First-principles data

Within GGA-PBEsol, β-tin Si [I41/amd, No. 141] is found to have a unit-cell edge length a of 4.766 angstrom, a cell parameter along the c axis of 2.648 angstrom, a calculated density of 3.101 g/cm^3, an average nearest-neighbor distance of 2.473 angstrom, a minimum distance from Si to its nearest neighbors of 2.473 angstrom and a longest Si–X distance (X = first-shell neighbor) of 2.648 angstrom. In experiments on Si (phase not stated), the density is 2.33 g/cm³ (77 K).
Within GGA-PBEsol, Ti2Nb3C2N3 [R3m, No. 160] (at 6 GPa) is found to have a DOS near E_F (about ±0.2 eV) of 0.360 states/eV per atom.
W2Mo [Fmmm, No. 69] was studied in PBEsol+SOC, where its theoretical bandgap energy equals 0.00 eV.
Within GGA-PBE, NiAs-type PtSb [P63/mmc, No. 194] (-2% biaxial strain in the (11-20) plane) is found to have a DOS near E_F (about ±0.2 eV) of 0.445 states/eV per atom, an E_strained − E_unstrained of 9.792 meV per atom and a mean in-plane stress (negative in compression) of -3.768 GPa.
InGa3O6 [Cm] (-1% biaxial strain in the (010) plane) was studied in SevenNet-l3i5 (machine-learned potential), where its E_strained − E_unstrained equals 2.000 meV per atom and its mean in-plane stress (negative in compression) equals -2.717 GPa.
Within PET-OMAD-S (machine-learned potential), CuSr2CBr [P4/mmm] is found to have a mean atomic volume of 22.2 Å³ per atom.
Within PET-OMat-S (machine-learned potential), ordered GeS0.25Se0.5Te0.25 [Cm, No. 8] is found to have a mean atomic volume of 24.5 Å³ per atom.
Within PET-OMat-S (machine-learned potential), ordered Al0.5Ga0.5Sb0.5As0.5 [Cm, No. 8] is found to have an E_form of -0.24 eV per atom.
Within GGA-PBE, Al2NBr [R3m, No. 160] (at 1 GPa) is found to have a mean atomic volume of 18.9 Å³ per atom.
CuAu-type NaBi was studied in SevenNet-0 (machine-learned potential), where its C44 equals 4.73 GPa, its Poisson's ratio ν_H in the Hill approximation equals 0.347, its isotropic aggregate V_P equals 2.235 km/s, its transverse acoustic velocity v_T in polycrystalline form equals 1.082 km/s and its Debye characteristic temperature from elastic data equals 117.6 K. In experiments on it, the Debye temperature is 140 K (tetragonal, calorimetric, low-temperature heat capacity).
NiBrI [R3m] (-1.5% biaxial strain in the (0001) plane) was studied in PBE+D3(BJ), where its mean atomic volume equals 24.7 Å³ per atom.
Within GGA-PBE, ordered Ca0.5Sr0.5TiO3 [Amm2, No. 38] (-2% biaxial strain in the (001) plane) is found to have a CBM effective mass of 0.63 m0.